{"formula": "Mg₂CdZnS₄", "sg": "R3̄m, No. 166", "case": "chlorine atom occupying a sulfur lattice site (next to 3 Cd and 3 Mg), 6.25% Cl", "xc": "DFT (LDA)", "calculated largest spacing between adjacent energy levels near the Fermi level [eV]": 1.130, "calculated energy separation between the highest filled and lowest empty states [eV]": 0.000}
{"formula": "SnSSe", "sg": "I4₁md, No. 109", "case": "neutral hydrogen in an interstitial position, 24-atom cell", "experimental value": "SnSSe (alloy, P-3m1): band gap = 1.59 eV (nanostructure, diffuse reflectance)", "xc": "AM05", "calculated largest spacing between adjacent energy levels near the Fermi level [eV]": 0.434, "calculated energy separation between the highest filled and lowest empty states [eV]": 0.000}